{"compound": "NbMoAl10", "space_group": "R-3", "system": "neutral Mo vacancy, 48-atom cell, from the pure elements", "method": "SCAN", "remark": "doubtful: it includes the strain energy of another functional's geometry", "formation energy E_f [eV]": 3.1}
{"compound": "CuAgCo", "space_group": "No. 156", "system": "(11-20) facet, 5.3 Å thin film", "method": "MACE-MPA-0 (machine-learned potential)", "remark": "not the ground state", "surface energy [J m⁻²]": 1.2}
{"compound": "ordered In0.5Al0.5As", "space_group": "No. 8", "method": "r2SCAN", "ΔHf [eV/atom]": -0.5}
{"compound": "TiSiO4", "space_group": "Pmn21", "method": "PBEsol", "mh* (harmonic average over directions) [mₑ]": 1.741}
{"compound": "Bi2MnTe4", "space_group": "No. 166", "system": "two-dimensional crystal, 1-layer", "method": "PET-OMat-S+D3(BJ) (machine-learned potential)", "remark": "not the ground state", "energy of cleavage [J m⁻²]": 0.4}
{"compound": "ScBiSTe2", "system": "two-dimensional crystal", "method": "r2SCAN", "remark": "doubtful", "electron affinity χ [eV]": 5.1}
{"compound": "villiaumite (NaF)", "system": "Li incorporated on the Na sublattice (LiNa), 1-in-16 replacement", "experimental value": "undoped NaF (Fm-3m): band gap = 11.5 eV", "method": "PBEsol", "calculated largest gap near EF [eV]": 6.182, "calculated gap between the highest occupied and lowest unoccupied levels [eV]": 6.182}
{"compound": "CsCl-type AlIr", "method": "AM05", "remark": "doubtful", "N(E) within ~0.4 eV of EF [states/eV per atom]": 0.255}
{"compound": "SnSi2Ge3", "space_group": "No. 156", "system": "neutral Si on the Ge site (SiGe) (next to 4 Si), 24-atom host supercell", "method": "vdW-DF-C09", "N(E) within ~0.4 eV of EF [states/eV per atom]": 0.080}
{"compound": "Zr2Hf2CN3", "space_group": "No. 160", "system": "B incorporated on the N sublattice (BN) (next to 6 Zr), 1-in-12 replacement", "method": "r2SCAN", "a-axis length [Å]": 3.259, "lattice parameter c [Å]": 31.92, "⟨d⟩ from the doped site to its 6 NNs [Å]": 2.321, "lattice volume change on a per-atom basis [%]": 1.266}
{"compound": "CdZn4SSe2Te2", "space_group": "No. 8", "method": "PBE", "mh* (harmonic average over directions) [mₑ]": 0.195, "mixing energy relative to Zn5SSe2Te2 and Cd5SSe2Te2 in the Cm structure [meV per atom]": 2.762}
{"compound": "LiNbO3-type LiOsO3", "space_group": "R3c", "system": "(11-20) surface, 7.6 Å film", "method": "PBE", "vacuum work function [eV]": 5.2}
{"compound": "GaIn2PAs2", "space_group": "No. 44", "method": "PET-OMat-S (machine-learned potential)", "ΔHf [eV/atom]": -0.3}
{"compound": "ordered GaSe0.5S0.5", "space_group": "No. 160", "system": "two-dimensional crystal, number of layers: 2", "method": "PBE+D3(BJ)", "calculated smallest direct gap [eV]": 1.717}
{"compound": "PtSnS2Se2", "space_group": "No. 10", "method": "r2SCAN+D3(BJ)", "calculated largest gap near EF [eV]": 0.919, "calculated gap between the highest occupied and lowest unoccupied levels [eV]": 0.919}
{"compound": "Ni3Co2", "space_group": "No. 71", "system": "(001) facet, 6.1 Å thin film", "method": "PBEsol", "magnetic moment per atom [μ_B/atom]": 1.2}
{"compound": "C", "space_group": "C2/m", "system": "neutral C vacancy (site 2 of 2), 36-atom cell", "method": "SCC-DFTB+LJ (tight binding)", "remark": "doubtful: the moment doesn't fit the electron count, so bands are partly filled on this k-mesh", "total spin moment per cell [μ_B]": 0.975, "largest atomic spin magnetic moment [μ_B]": 0.181}
{"compound": "Cd4SSe3", "space_group": "P3m1", "system": "Te substituting for Se (site 2 of 3), 1 in 12", "method": "MACE-MPA-0 (machine-learned potential)", "substitution energy E_sub [eV]": 0.5}
{"compound": "NbTaLiNaO6", "space_group": "No. 146", "method": "PBEsol", "a-axis length [Å]": 5.278, "lattice parameter c [Å]": 14.86}
{"compound": "CsCdI3", "space_group": "Pm-3m", "method": "MACE-MPA-0 (machine-learned potential)", "average volume per atom [Å^3/atom]": 44}
{"compound": "ordered GeS0.75Se1.25", "space_group": "No. 5", "method": "PET-OMat-S (machine-learned potential)", "remark": "without LO-TO splitting", "top zone-centre optical mode [1/cm]": 364}
{"compound": "In4Sb2AsP", "space_group": "No. 111", "method": "PBE", "calculated band gap Eg [eV]": 0.0}
{"compound": "HfBaN2", "space_group": "No. 160", "system": "(11-20) facet, 3.6 Å thin film", "method": "optB88-vdW", "surface energy [J m⁻²]": 0.8}
{"compound": "BiSbTe3", "space_group": "P2/m", "system": "sheet, 3 layers", "method": "HSE06", "valence band maximum below the vacuum level [eV]": 4.9}
{"compound": "Hf2CN", "space_group": "No. 166", "system": "(11-20) facet, 4.8 Å thin film", "method": "PBEsol", "vacuum work function [eV]": 3.6}
{"compound": "BiZn", "space_group": "No. 61", "system": "(001) facet, 12.7 Å thin film", "method": "PBE", "surface energy [J m⁻²]": 0.1}
{"compound": "Al5P3N2", "space_group": "R3m", "system": "(11-20) surface, 3.6 Å film", "method": "r2SCAN", "valence band maximum below the vacuum level [eV]": 5.8}
{"compound": "AlYO3", "space_group": "No. 167", "system": "(11-20) facet, 5.3 Å thin film", "method": "HSE06@PBE", "electron affinity χ [eV]": 2.0}
{"compound": "NiCoFe", "space_group": "No. 107", "system": "(100) facet, 6.1 Å thin film", "method": "EAM (force field)", "surface energy [J m⁻²]": 2.0}
{"compound": "SnPbSi4C5Ge", "space_group": "Cm", "method": "LDA", "N(E) within ~0.4 eV of EF [states/eV per atom]": 0.109}
{"compound": "BiMg2SbN4", "space_group": "No. 119", "method": "revPBE", "ΔHf [eV/atom]": 0.1}
{"compound": "zinc-blende ZnTe", "experimental value": "volume = 28.22 Å³/atom (diffraction)", "method": "PBE", "average volume per atom [Å^3/atom]": 29}